DFT results

According to PBEsol, Fe₃Co₃Pb₂C₂ [#47] (ε_biax = +1.5% in the (100) plane) has a volume of 11.7 Å3/atom.
At the SCAN level, 3R-MoSSe (uniaxial strain ε = +3% along [112̄0]) shows a calculated lowest direct bandgap of 1.614 eV.
At the PBE level, ordered NiGe₀.₂₅Si₀.₇₅ [#6] (ε_biax = +1.2% in the (010) plane) shows a volume of 12.7 Å3/atom.
At the PBE level, Sb2RuFeO6 [Pmm2] (remark: doubtful) shows a ΔE_f of -0.95 eV atom⁻¹.
According to r²SCAN, Bi₂RuFeO₆ [#146] (uniaxial strain ε = -1.6% along [0001]) has a net magnetic moment μ of 0.60 μ_B/atom.
According to GW (G0W0 from PBE), CuPt-ordered Ga₀.₅Al₀.₅As has a calculated electronic band gap of 1.45 eV.
At the revTPSS level, Li2TaVO6 [R-3] shows a CBM effective mass of 0.63 m_0.
According to PBE, corundum-type indium oxide (ε_biax = -2.4% in the (0001) plane) (remark: doubtful) has a hole effective mass m_h* harmonically averaged over directions of 1.295 m_0.
According to WC, CuPt-ordered GaP₀.₅As₀.₅ (uniaxial strain ε = +1.5% along [112̄0]) has a calculated lowest direct bandgap of 0.510 eV. Experiment gives GaP0.5As0.5 (alloy, F-43m) a smallest direct gap of 2.04 eV (polycrystal, 1e+17 carriers per cm³, 300 K, electroreflectance).
At the LDA (VWN) level, γ'-molybdenum monocarbide [#194] (keeping the MoN lattice) (remark: doubtful) shows an electronic density of states at the Fermi level N(E_F) of 0.334 states/eV per atom.
According to SevenNet-0+D3(BJ) (machine-learned potential), CdMg₂ZnS₃Se [#8] (ε_biax = +2.4% in the (001) plane) has a strain energy per atom of 4.149 meV per atom and an average in-plane stress (σ_xx + σ_yy)/2 (tensile > 0) of 1.179 GPa.
At the PET-OMAD-S (machine-learned potential) level, ordered Cu₂Sb₀.₂₅As₀.₇₅ [#38] shows a polycrystalline shear modulus in the Voigt-Reuss-Hill approximation of 28.65 GPa, a Hill-averaged Young's modulus of 79.26 GPa, a Hill-averaged Poisson ratio of 0.383, a longitudinal sound velocity v_l (polycrystalline) of 4.274 km s⁻¹, a polycrystalline transverse sound velocity of 1.858 km s⁻¹ and a θ_D^el of 257.7 K.
At the PBEsol level, vacancy-ordered double perovskite Cs2WCl6 [Fm-3m] shows a volume of 28.8 Å3/atom. In experiments on Cs2WCl6 (Fm-3m), the volume is 29.87 Å³/atom (293 K, diffraction).
At the LDA+SOC level, AlB2-type ThAl₂ shows a stiffness matrix element C13 of 69.10 GPa, a stiffness matrix element C33 of 107.1 GPa, a stiffness matrix element C44 of 84.57 GPa, a Hill-averaged Poisson ratio of 0.225, a longitudinal sound velocity v_l (polycrystalline) of 5.040 km s⁻¹ and a polycrystalline transverse sound velocity of 3.002 km s⁻¹.
According to r²SCAN, ordered In₀.₄Ga₀.₆N [#160] (applied [11̄00]–[112̄0] shear of +1.5%) has a strain energy per atom of 0.842 meV per atom and a τ_shear of 1.348 GPa.
At the PBE level, RhCoPt2 [C2/m] (-1% uniaxial strain along [001]) shows an electronic DOS in a window of about ±0.2 eV centered on the Fermi energy of 1.362 states/eV per atom, a Fermi-surface average of v_F of 3.070 10⁵ m/s, a degree of spin polarisation around E_F of -17.66 % and a maximum atom-resolved spin moment of 1.988 μB.
According to LAK, CuSn4 [I4/mmm] (on the lattice of CuIn4) has an electronic DOS in a window of about ±0.2 eV centered on the Fermi energy of 0.474 states/eV per atom.
At the r²SCAN level, In2NAs [R3m] (-2% biaxial strain in the (0001) plane) shows a lowest zone-center optical phonon frequency (negative if imaginary) of 53.20 cm⁻¹.
According to PBE, ordered Hf₀.₇₅Zr₀.₂₅O₂ [#115] (ε_biax = +3% in the (110) plane) has a strain energy per atom of 20.87 meV per atom and an average in-plane stress (σ_xx + σ_yy)/2 (tensile > 0) of 9.472 GPa.
According to WC, cubic perovskite calcium zirconate has a CBM effective mass of 0.50 m_0.
At the HSE06@PBE level, an ultrathin sheet of Tl₃Ga₃S₂Se₄ shows an ionization potential (IP) of 6.30 eV.
According to r²SCAN, YIr [#221] (keeping the LuIr lattice) has an average nearest-neighbor distance ⟨d_NN⟩ of 2.895 Å and an average nearest-neighbor distance at the 8-coordinate Y site of 2.895 Å.
According to SevenNet-l3i5 (machine-learned potential), BaSr₂Ru₃O₉ [#65] (ε_biax = -3% in the (100) plane) has a volume of 12.5 Å3/atom.
According to rev-vdW-DF2, HfZrO4 [P-4m2] (remark: doubtful) has a hole effective mass m_h* harmonically averaged over directions of 1.579 m_0.